Simulation summary

Compound  Symmetry  Case  Theory  Remark  Result  measured
cubic Cu6O8Y  Fm-3m  N substitutional on O, on 1 of 32 sublattice sites  r²SCAN+D3(BJ)  -  density of states N(E) averaged over approximately EF ± 0.4 eV 0.434 states/eV per atom  -
tetragonal Al4CoIr2Ni  P4/mmm  Au substitutional on Ni, on 1 of 4 sublattice sites  GGA-PBEsol  -  density of states N(E) averaged over approximately EF ± 0.4 eV 0.415 states/eV per atom; spin polarisation near the Fermi level 5.27 %; net spin magnetic moment per cell 1.798 μB; largest single-site spin moment (m_max) 0.467 μB  -
Ba2Pt4NiGe3  P-4m2  neutral Pt vacancy (site 1 of 3), 30-atom cell  HSE  -  density of states N(E) averaged over approximately EF ± 0.4 eV 0.545 states/eV per atom  -
hexagonal Al3MnSi2Zr3  P-62m  neutral Mn-on-Si antisite, supercell size: 27 atoms  GGA-PBEsol  -  density of states N(E) averaged over approximately EF ± 0.4 eV 0.706 states/eV per atom  -
rhombohedral SeSi3Te3Y8  R-3m  neutral Se-on-Si antisite, supercell size: 30 atoms  HSE  -  density of states N(E) averaged over approximately EF ± 0.4 eV 0.341 states/eV per atom  -
D03 Fe3Ga  -  -  HSEsol  -  density of states N(E) averaged over approximately EF ± 0.4 eV 0.455 states/eV per atom; spin polarisation near the Fermi level -51.35 %; largest single-site spin moment (m_max) 3.161 μB  ordered moment 2.5 μB (for Fe)
Mo8P5  Pm  -  HSEsol  -  density of states N(E) averaged over approximately EF ± 0.4 eV 0.410 states/eV per atom  -
tetragonal SeTa2  P4/nmm  Sb substitutional on Ta (13-fold site), x_Sb = 6.25%  r²SCAN+D3(BJ)  doubtful: the average over energy may be far from the value at the Fermi level itself, and can even change the other way  density of states N(E) averaged over approximately EF ± 0.4 eV 0.427 states/eV per atom  -